First-principles data

## ScZrGa₄ (space group F4̄3m)
MACE-MPA-0 (machine-learned potential) results
shear modulus (Hill average): 68.64 GPa
Young's modulus (Hill average): 175.2 GPa
elastic constant C11: 227.4 GPa
elastic constant C12: 82.29 GPa
elastic constant C44: 66.15 GPa
Poisson's ratio (Hill average): 0.277

## C₂F₆O₃ (space group P1̄), at 3 GPa
r2SCAN+rVV10 results
volume: 10.1 Å³ per atom
experiment: C2F6O3 (P-1) at ambient pressure: volume = 12.73 Å³/atom (diffraction)

## B4PAs2Sb (space group Pmm2)
r2SCAN results
lowest optical phonon at the zone centre (negative if imaginary): 142.4 cm⁻¹
mean lattice thermal conductivity at 300 K: 170.7 W/(m K)
mean lattice thermal conductivity at 300 K with a single isotope of each element: 192.3 W/(m K)

## CaF2-type cobalt disilicide, +1% biaxial strain in the (110) plane
PBEsol results
computed band gap: 0.00 eV

## TiAl2Si2 (space group P-3m1)
PBEsol results
remark: doubtful
resistivity times mean free path, ρλ (along c): 91.52 10⁻¹⁶ Ω m²

## Na₂TlInBr₄ (space group P2/m)
r2SCAN+SOC results
computed smallest direct gap: 2.929 eV

## Sc₂Sn₂O₇ (space group C2/m)
MACE-MPA-0 (machine-learned potential) results
formation energy: -2.53 eV per atom

## Ba₂Al₄Si₃Sn (space group P4̄m2)
PET-MAD-S 1.6 (machine-learned potential) results
formation energy: -0.26 eV per atom